1. GaPHI (P3m1): r2SCAN+rVV10 formation energy from the elements -0.34 eV/atom
2. LiPo4Te3 (Immm): r2SCAN+rVV10 formation energy from the elements -0.17 eV/atom
3. Tl2SiO3 (Cmc21): r²SCAN formation energy from the elements -1.91 eV/atom [expt.: Tl2SiO3 (phase not stated): formation enthalpy -1.915 eV/atom (298 K)]
4. Nb2NiSe6 (P-3m1): vdW-DF-cx formation energy from the elements -0.69 eV/atom
5. BiTi (P4/nmm): r2SCAN+D4 formation energy from the elements -0.22 eV/atom
6. NO2F (Cmcm): r2SCAN+rVV10 formation energy from the elements -0.53 eV/atom
7. RhMg3Y (P21/m): r²SCAN formation energy from the elements -0.38 eV/atom
8. Ba3Si6O6C3N10 (P3): PBE0 formation energy from the elements -1.60 eV/atom
9. PdAs2 (C2/c): HSEsol formation energy from the elements -0.44 eV/atom
10. SnZn2Ti (P4/mmm): r²SCAN formation energy from the elements -0.21 eV/atom
11. GaNi2Sc7 (Pmmn): r²SCAN formation energy from the elements -0.38 eV/atom
12. Sn3Cd2O8 (C2/m): r²SCAN formation energy from the elements -1.66 eV/atom
13. B2 InPd: r²SCAN formation energy from the elements -0.57 eV/atom [expt.: formation enthalpy -122.8 kJ/mol (powder, 320 K, liquid-tin solution calorimetry)]
14. K2AlOHF5 (P2): r2SCAN+rVV10 formation energy from the elements -2.95 eV/atom
15. SiSeS (I212121): r²SCAN formation energy from the elements -0.62 eV/atom
16. Hg2Ti (P6/mmm): r2SCAN+rVV10 formation energy from the elements 0.02 eV/atom